PET-OMAD-S (machine-learned potential) gives Ga3AlN4 [Pm] a V/N of 11.2 Å3/atom.
r²SCAN gives RuNiSi4 [P4/mmm] a V/N of 13.9 Å3/atom.
When LaAs (Fm-3m) is measured, the volume is 28.72 Å³/atom (diffraction). PBE gives rock-salt LaAs [Fm-3m] a V/N of 29.7 Å3/atom.
rev-vdW-DF2 gives CdGeSb2Te5 [P3m1] (+2% biaxial strain in the (0001) plane) a V/N of 30.8 Å3/atom.
Experimentally, InP (F-43m) has a volume of 25.27 Å³/atom (diffraction). PBEsol gives zinc-blende InP [F-43m] a V/N of 25.4 Å3/atom.
PBEsol predicts that NbTeF2 [P4/mmm] (+3.6% biaxial strain in the (001) plane) has a V/N of 23.5 Å3/atom.
Experiment gives unstrained CaGe2O5 (P-1) a volume of 11.35 Å³/atom (diffraction). PBE gives triclinic CaGe2O5 (+1.5% uniaxial strain along [010]) a V/N of 11.9 Å3/atom.
SevenNet-0 (machine-learned potential) gives Fe2Pt3 [R-3m] (-0.5% biaxial strain in the (0001) plane) a V/N of 13.6 Å3/atom.
PBE gives ordered Ta0.5Nb0.5ZrSi2 [Pmmm] a V/N of 16.9 Å3/atom.
rigid-ion Morse (force field) gives MgZnSi2O6 [Cm] (-1% uniaxial strain along [010]) a V/N of 10.0 Å3/atom.
r²SCAN gives ZrTa4N5 [P-6m2] a V/N of 11.1 Å3/atom.
CHGNet 0.3.0 (machine-learned potential) predicts that RuWN2 [P3m1] (at 10 GPa) (remark: doubtful: it relaxed to a cell whose proportions differ from the given one's by over 8%) has a V/N of 10.7 Å3/atom.